{"compound": "MnTcO4", "space_group": "Cmmm", "method": "r2SCAN", "volume [Å³/atom]": 10.1}
{"compound": "Zn2NI", "space_group": "Pnma", "method": "r2SCAN+rVV10", "volume [Å³/atom]": 19.5}
{"compound": "AlF3", "space_group": "Cmmm", "method": "r2SCAN", "volume [Å³/atom]": 11.8, "lab value": "AlF3 (R-3c): volume = 10.92 Å³/atom (diffraction)"}
{"compound": "KIr2O6", "space_group": "P-31m", "method": "r2SCAN", "volume [Å³/atom]": 15.3}
{"compound": "Ta2W2Re3Ni2", "space_group": "I4/mmm", "method": "r2SCAN", "volume [Å³/atom]": 14.7}
{"compound": "CeFe5Al4", "space_group": "R-3m", "method": "PBE", "volume [Å³/atom]": 12.9}
{"compound": "SrLa2I6", "space_group": "Fmmm", "method": "r2SCAN+rVV10", "volume [Å³/atom]": 37.0}
{"compound": "Tm3Lu3PtBi2", "space_group": "P-62m", "method": "r2SCAN", "volume [Å³/atom]": 26.5}
{"compound": "CdPdF6", "space_group": "R-3", "method": "r2SCAN+rVV10", "volume [Å³/atom]": 13.0, "lab value": "volume = 13.40 Å³/atom (diffraction)"}
{"compound": "LaFe2PN", "space_group": "Cmcm", "method": "r2SCAN", "volume [Å³/atom]": 14.5}
{"compound": "La12Ni3Zn4", "space_group": "R3", "method": "r2SCAN+rVV10", "volume [Å³/atom]": 28.0}
{"compound": "LiClO4", "space_group": "Pmn21", "method": "r2SCAN+rVV10", "volume [Å³/atom]": 11.4, "lab value": "LiClO4 (Pnma): volume = 11.91 Å³/atom (173 K, diffraction)"}